| Compound | Symmetry | System | lab value | Method | Remark | Result |
|---|---|---|---|---|---|---|
| MgCdSn2O6 | Pmn21 | -0.75% biaxial strain in the (001) plane | - | GGA-PBEsol | - | energy relative to the unstrained structure 1.385 meV atom⁻¹; average in-plane stress (σ_xx + σ_yy)/2 (tensile > 0) -2.318 GPa |
| tetragonal Ni6PtCo | P4/mmm | - | - | GGA-PBE | - | density of states within about 0.2 eV of the Fermi energy 1.416 states/eV per atom; DOS spin polarization near E_F -71.18 %; largest single-site spin moment (m_max) 1.835 Bohr magnetons |
| hexagonal GaP | P63mc | fixed GaAs cell | - | GGA-PBE | - | lowest optical phonon frequency at Γ (imaginary shown as negative) 82.75 cm^-1 |
| tetragonal ordered Hf0.5Zr0.5N | P4/mmm | under biaxial strain of +1% in the (001) plane | - | SevenNet-l3i5 (machine-learned potential) | - | average volume per atom 12.1 Å3/atom |
| rhombohedral TaTiC2 | R-3m | - | - | vdW-DF2 | - | E_f -0.83 eV atom⁻¹ |
| monoclinic Nb2Se5 | C2/m | - | - | GGA-PBE | - | bulk modulus K 22 GPa |
| Ba2PbZr3O9 | P4/mmm | at 2.5 GPa | - | GGA-PBEsol | - | lattice parameter along the a axis 4.148 Å; c lattice constant 12.44 Å; density ρ 6.980 g/cm3; mean nearest-neighbor separation 2.241 Å; minimum first-shell coordination distance d_min of Zr 2.050 Å; largest Zr–ligand distance in the first coordination shell 2.086 Å |
| trigonal Cr5Y3GeO14 | P3 | - | - | PBE+U | - | net magnetic moment μ 0.65 μB per atom |
| rhombohedral Ag7CuO4 | R-3m | - | - | mBJ | - | electron effective mass 1.25 m₀ |
| trigonal ScGaCu2O4 | P-3m1 | [11-20], [0001] shear strain component = +3.6% | - | GGA-PBE | - | computed energy gap 1.01 eV |
| monoclinic NbTiGeSi3 | C2 | ε_[100] = +0.5%, uniaxial | - | GGA-PBEsol | - | average volume per atom 14.5 Å3/atom |
| rhombohedral HTaO3 | R-3 | - | - | GGA-PBEsol | - | average volume per atom 11.3 Å3/atom |
| orthorhombic PbBaPI | Pmm2 | - | - | GGA-PBE | - | lowest optical phonon frequency at Γ (imaginary shown as negative) -27.22 cm^-1 |
| CdZn2O3 | Cm | +1.2% biaxial strain in the (001) plane | - | GGA-PBEsol | - | average volume per atom 13.4 Å3/atom |
| rock-salt RbF | Fm-3m | - | static permittivity = 6.48 (293 K) | GGA-PBE | - | static dielectric constant ε_0 7.3 |
| orthorhombic V2O5 | Cmmm | - | - | GGA-PBEsol | - | density of states within about 0.2 eV of the Fermi energy 0.175 states/eV per atom |
| Mg4ZrSnO8 | F-43m | - | - | r²SCAN | - | electron effective mass 0.36 m₀ |
| tetragonal ordered LiFeP0.5As0.5 | P4mm | - | - | GGA-PBE | doubtful: it includes the strain energy of another functional's geometry | E_f -0.56 eV atom⁻¹ |
| Y4Sc2InGaN8 | Cm | - | - | GGA-PBEsol | - | harmonic mean of the directional hole effective masses 0.559 m₀ |
| SnSiO4 | Cmmm | -1.5% biaxial strain in the (100) plane | - | GW (G0W0 from LDA) | - | computed energy gap 4.58 eV |
| monoclinic MoWNbS6 | Cm | under biaxial strain of -1% in the (100) plane | - | PBE+D3(BJ) | - | average volume per atom 17.3 Å3/atom |
| rhombohedral MnBaC2O6 | R-3c | - | - | r²SCAN | - | net magnetic moment μ 0.50 μB per atom |
| tetragonal ordered CdSi0.5Ge0.5As2 | I-4 | - | - | PET-OMat-S (machine-learned potential) | - | E_f -0.09 eV atom⁻¹ |
| LaFe3Si2 | P6/mmm | +2.4% biaxial strain in the (0001) plane, other dimensions held | - | GGA-PBE | - | mean nearest-neighbor separation 2.544 Å; minimum first-shell coordination distance d_min of La 3.136 Å; largest La–ligand distance in the first coordination shell 3.287 Å |